{"formula": "Pd₆As", "sg": "#123", "xc": "DFT-r2SCAN", "Wad on MgO(001) (r2SCAN) [J/m2]": 0.59}
{"formula": "Cmcm LaRh(001) on Fm-3m SrO(100), fit 2", "xc": "r2SCAN+rVV10 with HSE06 band edges", "remark": "this method failed a lab check: a barrier's change between two metals on one substrate", "n-type barrier height [eV]": 1.02, "p-type barrier height [eV]": 3.75}
{"formula": "bilayer with WSeTe on top of PtO₂", "xc": "r2SCAN+rVV10 with HSE06 band edges", "remark": "unreliable, as it has next to no gap; this method failed a lab check: barrier for holes", "VBM of PtO₂ relative to WSeTe [eV]": -3.22}
{"formula": "Pm-3m BaSnO3(110) on P42/mnm SnO2(100)", "xc": "r2SCAN+rVV10", "work of separation W_sep [J/m2]": 2.26, "shortest film–substrate distance [Å]": 2.03, "interface dipole potential step ΔV [eV]": -1.43}
{"formula": "GaPO₄(0001) (P3₁21) contacted by Au(111) (Fm3̄m)", "xc": "r2SCAN+rVV10 with HSE06 band edges", "remark": "this method failed a lab check: a barrier's change between two metals on one substrate", "n-type barrier height [eV]": 3.21, "p-type barrier height [eV]": 3.50}
{"formula": "Ge(100) (Fd3̄m) deposited on Mg₂NF(100) (I4₁/amd), fit 4", "xc": "r2SCAN+rVV10", "work of separation W_sep [J/m2]": 0.995, "shortest film–substrate distance [Å]": 1.96, "interface dipole potential step ΔV [eV]": 1.76}
{"formula": "Fd-3m MgAl2O4(110) on P-43m Cu3NbS4(110)", "xc": "r2SCAN+rVV10", "shortest film–substrate distance [Å]": 1.89}
{"formula": "MoO₃(100) (Pnma) deposited on PbI₂(0001) (P6₃mc) [4H polytype]", "xc": "r2SCAN+rVV10", "work of separation W_sep [J/m2]": 0.171, "shortest film–substrate distance [Å]": 3.32, "interface dipole potential step ΔV [eV]": 0.292}
{"formula": "I-4 ZnGa2Te4(100) on F-43m AlP(100)", "xc": "r2SCAN+rVV10 with HSE06 band edges", "VBM of ZnGa₂Te₄ relative to AlP [eV]": 1.32, "CBM of ZnGa₂Te₄ relative to AlP [eV]": 0.597}
{"formula": "Eu on GaAs(110)", "xc": "r2SCAN with HSE06 band edges", "remark": "this method failed a lab check: a barrier's change between two contacts on one III–V crystal; this method failed a lab check: a barrier's change between two nitrides or other such compounds on Si or Ge", "n-type barrier height [eV]": 0.427, "p-type barrier height [eV]": 0.798}
{"formula": "P-6m2 NbN(10-10) on Fm-3m TaC(100), fit 2", "xc": "r2SCAN+rVV10", "work of separation W_sep [J/m2]": 1.51, "shortest film–substrate distance [Å]": 2.08, "contact potential difference (CPD) [eV]": 1.92}
{"formula": "film of GeF₂(101) (P2₁2₁2₁) on BaTiF₆(112̄0) (R3̄m)", "xc": "r2SCAN+rVV10 with HSE06 band edges", "VBM of GeF₂ relative to BaTiF₆ [eV]": 3.12, "CBM of GeF₂ relative to BaTiF₆ [eV]": 1.62}
{"formula": "bilayer with PtSe₂ on top of Bi₂Te₃", "xc": "r2SCAN+rVV10 with HSE06 band edges", "remark": "this method failed a lab check: barrier for holes", "VBM of Bi₂Te₃ relative to PtSe₂ [eV]": 0.139}
{"formula": "MgH₂(101) (P4₂/mnm) deposited on La₂Si₂O₇(001) (P2₁/c)", "xc": "r2SCAN+rVV10", "work of separation W_sep [J/m2]": 1.19, "shortest film–substrate distance [Å]": 1.97, "interface dipole potential step ΔV [eV]": 0.898}
{"formula": "Fm-3m Al(100) on P42/mnm MgSb2O6(100)", "xc": "r2SCAN+rVV10", "remark": "this method failed a lab check: work of separation", "work of separation W_sep [J/m2]": 3.15}
{"formula": "film of Lu₂Ti₂O₇(100) (Fd3̄m) on BaTe(100) (Fm3̄m)", "xc": "r2SCAN+rVV10 with HSE06 band edges", "VBM of Lu₂Ti₂O₇ relative to BaTe [eV]": -2.51, "CBM of Lu₂Ti₂O₇ relative to BaTe [eV]": -0.286}
{"formula": "Sc₂Te₃(001) (Fddd) deposited on Cu₂O(110) (Pn3̄m)", "xc": "r2SCAN+rVV10", "shortest film–substrate distance [Å]": 2.00}
{"formula": "AlGaAs (87.5% Al)/InGaP (50% In) heterojunction on GaAs(110)", "xc": "HSE06 + spin-orbit coupling", "CBM of In₀.₅Ga₀.₅P relative to Al₀.₈₇₅Ga₀.₁₂₅As [eV]": -0.00411, "VBM of Al₀.₈₇₅Ga₀.₁₂₅As relative to In₀.₅Ga₀.₅P [eV]": -0.0110, "computed energy gap of Al₀.₈₇₅Ga₀.₁₂₅As [eV]": 1.96, "computed energy gap of In₀.₅Ga₀.₅P [eV]": 1.95}
{"formula": "ZnIn₂Se₄(001) (I4̄) deposited on Ba₃As₂O₈(011̄5) (R3̄m)", "xc": "r2SCAN+rVV10", "work of separation W_sep [J/m2]": 0.647, "shortest film–substrate distance [Å]": 2.13, "interface dipole potential step ΔV [eV]": 1.23}
{"formula": "film of Ba₃SiO₅(112) (I4/mcm) on LaAlO₃(110) (Pm3̄m)", "xc": "r2SCAN+rVV10 with HSE06 band edges", "VBM of Ba₃SiO₅ relative to LaAlO₃ [eV]": 1.59, "CBM of Ba₃SiO₅ relative to LaAlO₃ [eV]": 1.66}
{"formula": "film of CaMg₂N₂(0001) (P3̄m1) on InAs(110) (F4̄3m)", "xc": "r2SCAN+rVV10 with HSE06 band edges", "VBM of CaMg₂N₂ relative to InAs [eV]": -4.78e-05, "CBM of CaMg₂N₂ relative to InAs [eV]": 3.02}
{"formula": "film of V₂O₅(001) (P2₁/m) on Ge(111) (Fd3̄m)", "xc": "r2SCAN+rVV10 with HSE06 band edges", "VBM of V₂O₅ relative to Ge [eV]": -2.73, "CBM of V₂O₅ relative to Ge [eV]": -0.569}
{"formula": "Fm-3m Al(111) on Cm B4C(010), fit 2", "xc": "r2SCAN+rVV10 with HSE06 band edges", "remark": "this method failed a lab check: a barrier's change between two metals on one substrate", "n-type barrier height [eV]": 1.98, "p-type barrier height [eV]": 1.81}
{"formula": "ferroelectric lithium niobate", "sg": "#161", "xc": "DFT-HSE06", "computed smallest direct gap [eV]": 5.10, "measured": "smallest direct gap = 4.12 eV (optical absorption)"}